Calculated properties

Crystal  Symmetry  Case  Functional  Remark  Result  experimental value
WMo6  Fmmm  -  EAM (force field)  -  V/N 15.7 A^3/atom  -
wurtzite gallium(III) phosphide  P6_3mc  +1.5% [1-100] uniaxial strain, lateral dimensions fixed  TASK  -  calculated E_g (direct) 2.165 eV  GaP (P63mc): band gap = 2.19 eV (nanostructure, film, 10 K, photoluminescence excitation)
orthorhombic ordered W0.5Mo0.5O3  Amm2  applied [100]–[010] shear of +2.4%  PBE  -  E_strain 1.536 meV atom⁻¹; shear stress 1.398 GPa  -
trigonal potassium aluminum molybdate (KAlMo2O8)  P-3m1  under an applied pressure of 4.5 GPa  PBEsol  -  lattice constant a 5.479 Å; lattice parameter c 6.583 Å; density 3.745 g/cm^3; mean distance to the closest neighbouring atom 1.836 Å; minimum distance from Mo to its nearest neighbors 1.731 Å; longest center-to-vertex distance in the Mo coordination polyhedron 1.767 Å  KAlMo2O8 (P-3m1) at ambient pressure: a = 5.545, c = 7.07 Å, density = 3.4 g/cm³ (X-ray density)
InGaAsSb  Pm  -  r2SCAN  -  enthalpy of formation -0.27 eV atom⁻¹  -
rhombohedral Al1 N3 Sc2  R3  with the lattice vectors of Ga2AlN3  PBE  without LO-TO splitting  highest phonon wavenumber at q = 0 (without LO–TO splitting) 770 cm^-1  -
cubic zinc telluride  -  -  PBEsol+D3  without LO-TO splitting  highest phonon wavenumber at q = 0 (without LO–TO splitting) 191 cm^-1  highest zone-centre phonon = 177 cm⁻¹ (zinc blende, single crystal, 300 K, off-resonance Raman)
tetragonal yttrium tantalate (YTaO4)  P-4m2  -  HSEsol  -  calculated VBM–CBM gap 3.85 eV  YTaO4 (phase not stated): optical gap = 5.0 eV (luminescence excitation spectrum)
monoclinic F8 Mn1 Ni3  P2/m  ε_biax = -2.4% in the (001) plane  LDA+U  -  magnetic moment per atom 0.25 Bohr magnetons per atom  -
rhombohedral B1 N2 Sc1  R3m  under an applied pressure of 1.5 GPa  SevenNet-l3i5 (machine-learned potential)  -  V/N 10.0 A^3/atom  -
tetragonal Al2 Rh1  P4/mmm  -  RPBE  -  V/N 17.4 A^3/atom  -
orthorhombic ordered AlP0.75As0.25  Amm2  -  PBEsol  -  frequency of the lowest Γ-point optical mode (negative values denote imaginary frequencies) 81.45 cm^-1; average electronic part of the relative permittivity 8.585; orientationally averaged refractive index in the long-wavelength limit 2.930  -
rhombohedral Cd5 S6 Zn1  R3  ε_biax = -3% in the (0001) plane  PBEsol  -  V/N 23.0 A^3/atom  -
rhombohedral Al1 Ga1 O3  R-3  ε_biax = +0.75% in the (0001) plane  PBE  -  V/N 9.5 A^3/atom  -
hexagonal Al1 Cr2 N3 Ti2  P6_3mc  under biaxial strain of -4.5% in the (0001) plane, other dimensions fixed  optB88-vdW  doubtful: a reported test of magnetic order or of stability may not show what is said of it  spin polarization near E_F 20.96 %; maximum spin magnetic moment on a single atom 2.099 μ_B  -
hexagonal S1 Se1 Ta1  P6_3mc  under an applied pressure of 1 GPa  r2SCAN  -  D(E) averaged from about 0.2 eV below to about 0.2 eV above E_F 0.780 states/eV per atom  -